Simulation summary

IrNi₃Si₄ in Pm, No. 6 by GFN1-xTB (tight binding) (remark: doubtful: it relaxed to a cell whose proportions differ from the given one's by over 8%) → mean atomic volume 14 A^3/atom
magnesium oxide (MgO) in R3̄m, No. 166, +0.5% biaxial strain in the (0001) plane by rSCAN → theoretical minimum vertical band gap 4.793 eV; vs experimental value: unstrained MgO (rock salt, Fm-3m): band gap 7.83 eV
AgCuAl in P3m1, No. 156 by LDA → theoretical band gap 0.0 eV
Ga₄SbAs₃ in P4̄3m, No. 215 by r²SCAN → Voigt–Reuss–Hill shear modulus 43.26 GPa, isotropic Young's modulus in the Voigt–Reuss–Hill (VRH) scheme 106.8 GPa, C11 107.9 GPa, C12 46.57 GPa, C44 54.51 GPa